Computed values

Task: estimate the r2SCAN result for GeBi2S4 (I-4m2).
Answer: energy of formation -0.24 eV/atom

Q: What does PBEsol give for Li3AsO4 (P-43n)?
A: The volume is 10.3 Å³/atom.

Task: estimate the PBEsol result for FeCo4Si (C2/m).
Answer: density of states within about 0.2 eV of the Fermi level 0.883 states/eV per atom, spin polarisation near the Fermi level -46.01 % and largest spin moment on one atom 2.571 μB

Q: What does PBEsol give for Hf4MoC2N3 (I4mm)?
A: The density is 12.83 g/cm³, the mean distance to the nearest neighbour is 2.211 Å, the lattice constant a is 3.171 Å, the lattice constant c is 22.56 Å and the mean distance from the Mo site to its 6 nearest neighbours is 2.246 Å.

Q: What does PBEsol give for YVO4 (I41/amd)?
A: The volume is 13.1 Å³/atom.
Experimentally, it has a volume of 13.28 Å³/atom (diffraction).

Q: What does optB88-vdW give for Sc2SiO (R-3m)?
A: The density of states within about 0.2 eV of the Fermi level is 0.499 states/eV per atom and the mean Fermi velocity is 4.200 10⁵ m/s.

Q: What does WC give for YVSe4 (I4_1/a)?
A: The computed smallest direct gap is 0.183 eV.

Q: What does PBEsol give for Ge6Se5Te (C2/m) (-2% biaxial strain in the (010) plane)?
A: The energy relative to the unstrained cell is 7.968 meV/atom and the mean in-plane stress, positive in tension is -2.987 GPa.

Task: estimate the PBEsol result for sodium titanium disulfide (P-3m1) (at a pressure of 15 GPa).
Answer: volume 15.0 Å³/atom
Experiment gives NaTiS2 (R-3m) at ambient pressure a volume of 17.87 Å³/atom (diffraction).

Q: What does r2SCAN give for NaCuI6 (P-1)?
A: The mean electron mass is 1.36 m_e.

Q: What does MACE-MPA-0 (machine-learned potential) give for KPrCdSe3 (Cmcm)?
A: The energy of formation is -1.35 eV/atom.

Q: What does r2SCAN give for LaInOSe2 (P4/nmm)?
A: The energy of formation is -2.07 eV/atom.